DFT results

According to r2SCAN, LiZrPtIn in F-43m has a modulus of elasticity in shear of 70 GPa and a Young's modulus of 177 GPa.

According to r2SCAN+rVV10, Rb5Li4Mg6H7F14 in Cmmm, no. 65 has a magnetic moment of 0.00 μB/atom.

According to r2SCAN, Be3CoS4 in I-42m, no. 121 has a largest local moment of 2.30 Bohr magnetons, a μ_0M of 0.00 T and an energy of the lowest non-ferromagnetic order relative to the ferromagnetic state of -23 meV per magnetic atom.

According to PBEsol, La2AlI3 in P-3m1 has an average volume per atom of 36.2 A^3/atom.

According to r2SCAN, the RuSiSe(010) surface in Pmn21, no. 31 has a surface formation energy of 1.21 J/m^2.

According to r2SCAN, quasi-harmonic to first order, Co5Te8 in P-3m1, no. 164 has a mean linear thermal expansion coefficient at 300 K from r2SCAN of 12.4 10⁻⁶/K, an average linear thermal expansion coefficient from 300 to 1000 K calculated with r2SCAN of 12.8 10⁻⁶/K, a r2SCAN Grüneisen parameter γ at 300 K of 1.14 and a thermal pressure coefficient αK_T at 300 K calculated with r²SCAN of 2.10 MPa/K.

At the r2SCAN level, Ca3Ta2Nb4O12 in Pmm2, no. 25 shows a formation energy per atom of -2.92 eV per atom.

According to r2SCAN, CuAlGeSe4 in I-4, no. 82 has a modulus of elasticity in shear of 28 GPa and a Young's modulus of 70 GPa.

At the r2SCAN level, Na2Ni2Co3AlO12 in P31m, no. 157 shows a bulk modulus B_0 of 78 GPa.

According to r2SCAN, SrPd2Ge in R-3m, no. 166 has a magnetic moment of 0.00 μB/atom.

According to r2SCAN, LaCu3Sc2O6 in P-62m has a formation energy per atom of -2.52 eV per atom.

At the r2SCAN level, LiCrV2S4 in P3m1, no. 156 shows a formation energy per atom of -1.26 eV per atom.

According to r2SCAN, BaMgBiH in P4/nmm, no. 129 has a formation energy per atom of -0.79 eV per atom.

According to HSE06, LaTa3O6 in P6322 has a high-frequency dielectric constant of 7.22, a min ω_opt(Γ) of 49 cm⁻¹ and a highest zone-centre phonon wavenumber with the longitudinal-optical (LO) correction of 694 cm⁻¹.

According to r2SCAN, the CuAuAl2Te4(103) surface in I-42m, no. 121 has an ionisation energy of 5.16 eV.

According to HSE06, MgHg2S3 in Imm2, no. 44 has a calculated band gap of 1.54 eV.

At the r2SCAN level, LiGeB3 in Pa-3, no. 205 shows a magnetic moment of 0.00 μB/atom.

At the r2SCANh level, delafossite CuScO2 in R-3m shows a magnetic moment of 0.00 μB/atom.

At the r2SCAN level, Ca2NiCuH6 in Fm-3m, no. 225 (spin-orbit: if heavy) shows a r2SCAN square-wire resistivity ρ (w = 8 nm, T = 300 K, any SOC correction included) of 14.4 μΩ cm.

According to r2SCAN, Y3RuO6 in R-3, no. 148 has a r2SCAN BTE mean free path Λ_50 at 50% thermal conductivity accumulation at 300 K of 71.8 nm, a 4ph scattering rate Γ_4ph normalised by the total rate for heat-carrying modes at 300 K (BTE with r2SCAN force constants) of 3.2 % and a ratio of lattice thermal conductivity to coefficient of linear thermal expansion at 300 K (r2SCAN) of 0.88 MW/m.

According to optB86b-vdW, CsPrCuTe3 in Cmcm, no. 63 (remark: 4f moments left out) has a magnetic moment of 0.00 μB/atom.

According to DD-r2SCANH with spin-orbit coupling, CuZn2GaTe4 in I-4, no. 82 has a calculated band gap of 1.28 eV.

According to r2SCAN, the Ta5W4B2(112) surface in P4/mbm, no. 127 has a surface formation energy of 3.32 J/m^2.

According to DEVSIM, from AMSET on HSE06's bands, In4S3 in Pnnm, no. 58 (carriers: holes, level: amset-hse06, length: 16, thickness: 5, oxide: 1, gates: 2, supply: 0.7, off: -8) has an I_on (p-type FET) of 742 μA/μm.

At the PBEsol level, zinc-blende AlAs in F-43m, no. 216 shows an average volume per atom of 22.9 A^3/atom. In experiments on it, the volume is 22.67 Å³/atom (diffraction).

According to HSE06, defect chalcopyrite CoGa2S4 has a calculated band gap of 3.10 eV.

According to r2SCAN+rVV10, the (110) surface of MgIn4ON4 in Cmc21 has a surface formation energy of 1.60 J/m^2.

According to r2SCAN, cubic RuSe2 has a calculated band gap of 0.50 eV. In the lab, it shows a band gap of 0.9 eV.

According to r2SCAN, NdN in P63mc, no. 186 has a maximum electromechanical coupling coefficient k_t² of 33.4 %, a d_33,max of 62.3 pC/N, a maximum longitudinal piezoelectric stress coefficient of 3.69 C/m2, a maximum e31,f of 3.45 C/m2, a maximum longitudinal piezoelectric voltage coefficient of 128.4 mV m/N and a maximum piezoelectric energy-harvesting FOM (e31,f)²/(ε_0ε_r) of 36.3 GPa.

At the r2SCAN, for the best-conducting or the mean polarisation level, Sr4La5C18 in P4/mmm, no. 123 shows an interband onset energy (interband ε₂ = 1, best-conducting or average polarisation) of 0.53 eV and an E_pl of the lowest plasmon mode (best-conducting or average polarization) of 2.17 eV.

According to PBEsol, Sc2PdAg in Fm-3m, no. 225 has a modulus of elasticity in shear of 31 GPa and a Young's modulus of 86 GPa.

According to r2SCAN, Y4O4S3 in Amm2, no. 38 has a formation energy per atom of -3.17 eV per atom.